Calculated properties

compound	symmetry	system	functional	remark	net magnetization [Bohr magnetons per atom]	experiment
CrMn3NaO8	P-1	-	DFT-PBEsol	-	0.00	-
cubic perovskite BaO3Ru	Pm-3m	at 4 GPa	DFT-r2SCAN	doubtful	0.44	BaO3Ru (3C cubic perovskite, Pm-3m) at ambient pressure: saturation moment per atom 0.16 μB
cubic perovskite CaFeO3	Pm-3m	-	PW91	-	0.69	-
AuFeTe2	P-6m2	at 2 GPa	DFT (LDA)	-	0.73	-
B4Co2FeNi	Pm	at 8 GPa	DFT (LDA)	-	0.00	-
SrY2CoO5	Immm	-1.2% biaxial strain in the (001) plane	DFT-PBEsol	doubtful: the k-mesh, or the interpolation on it, may be too coarse	0.24	-
Fe2W	P63/mmc	+2.4% shear, axes [0001] and [1-100]	DFT-PBEsol	doubtful	0.40	-
TaVSe5	I4mm	-	DFT (LDA)	-	0.00	-
NiBr2	P-3m1	-	HSE03	-	0.67	-
Bi2NiO6Pb	R3	-	DFT-r2SCAN	-	0.20	-
Co5FeMnPt	Pmmm	-	DFT-r2SCAN	-	1.95	-
sarcopside Fe3O8P2	-	-	PBE+U	-	0.00	-
Li3Ti4Cr2O13	C2/m	-	PBE+U	-	0.23	-
CoHfLa2O6	P4/mmm	-	RPBE	doubtful	0.05	-
Co2MoRh	P3m1	-	LDA (VWN)	-	0.60	-
Fe2Th	Fd-3m	using the ThOs2 cell parameters	DFT-PBEsol	-	1.12	-
I4MnPb	R-3m	using the PbCdI4 cell parameters	DFT (LDA)	-	0.83	-
MnP2V	P-3m1	-	WC	-	0.29	-
Fe2Pb	P63/mmc	using the Fe2Ge cell parameters	DFT-PBEsol	-	1.05	-
LiS2V	C2/m	-	DFT-PBEsol	-	0.00	-
ilmenite-type MnO3Ti	-	using the ZnTiO3 cell parameters	DFT-PBEsol	-	1.00	-
shandite Co3S2Sn2	-	+1% (0001) biaxial strain	PBE+rVV10L+U	-	0.43	unstrained Co3S2Sn2 (shandite, R-3m): saturation moment per atom 0.1329 μB (magnetometry)
Sr2WMoO6	Fm-3m	-	LAK	-	0.20	-
Fe6Ge6Zr	P6/mmm	-	DFT (LDA)	-	0.65	-
CrTiCN	Cm	+3.6% biaxial strain in the (001) plane, other dimensions held	DFT-PBEsol	-	0.00	-
CrNbS4	Cmmm	-	DFT-PBE	-	0.42	-
NaFeSn2O6	C2/c	+1.6% biaxial strain in the (001) plane	DFT-r2SCAN	not the ground state	0.50	-
Co2Rh	C2/m	-	DFT-PBEsol	-	1.22	-
CrN2Nb	P3m1	using the NbVN2 cell parameters	DFT-r2SCAN	-	0.34	-
Fe2Mn2Ni3Pd	Pmmm	uniaxial strain ∥ [010]: +1.5%	AM05	-	1.84	-
CoRu	P4/mmm	-	LDA (VWN)	doubtful	0.00	-
Fe3N4	Fd-3m	using the Fe3O4 cell parameters	DFT-PBE	-	0.13	-